First-principles data

formula  space group  functional  remark  volume per atom [Å³/atom]  measured
zinc-blende AlP  F-43m  PBE  -  20.9  -
HfO2  P42/nmc  PBE+U  -  11.4  HfO2 (P21/c): volume = 11.53 Å³/atom (diffraction)
Li4Zn4AsP3  P-43m  LDA  -  15.2  -
low quartz (silica)  -  SevenNet-l3i5+D3(BJ) (machine-learned potential)  -  12.6  volume = 12.57 Å³/atom (diffraction)
vacancy-ordered double perovskite cesium tin(IV) chloride  -  r2SCAN  -  31.8  volume = 30.97 Å³/atom (diffraction)
beta-silicon nitride  -  r2SCAN+D4  -  10.3  volume = 10.40 Å³/atom (295 K, diffraction)
Ga3AlSb2As2  Pm  PBEsol  -  25.6  -
RhCuAl2  C2/m  PBEsol  -  13.5  -
Zn6Te5Se  P-4m2  PET-OMAD-S (machine-learned potential)  -  27.0  -
Y4P2Se3  P-6m2  r2SCAN  -  27.1  -
dysprosium tantalate (DyTaO4)  P2/c  r2SCAN  not the ground state  12.3  volume = 12.36 Å³/atom (diffraction)
silicon carbide (SiC)  P63/mmc  non-SCC DFTB (tight binding)  -  11.5  SiC (51-layer polytype, R3m): volume = 10.34 Å³/atom (diffraction)
Ru2Ir  C2/m  PBE  -  14.0  -
MgCd2Zn3Se6  P31m  PET-OMat-S (machine-learned potential)  -  26.2  -
Na2Ag2TeSe  P4mm  PBE  -  24.3  -
CdSeO4  Pmn21  LDA  -  13.0  -
HfZrSSe3  Pm  PBE+D3(BJ)  -  23.7  -
Mg2Cd2ZnHgTe6  C2  r2SCAN  -  33.6  -
Be3PAs  Pmm2  SevenNet-0 (machine-learned potential)  -  13.8  -
SnSi2Ge  P3m1  PET-OMat-S (machine-learned potential)  -  24.9  -
Ge2TeS  P4/mmm  MACE-MPA-0 (machine-learned potential)  -  23.8  -
aluminum (Al)  -  revPBE  -  16.7  volume = 16.41 Å³/atom (diffraction)
SnPbSi2Ge4  Pm  LDA  -  25.1  -
Al3GaP3As  Cm  GFN1-xTB (tight binding)  -  21.7  -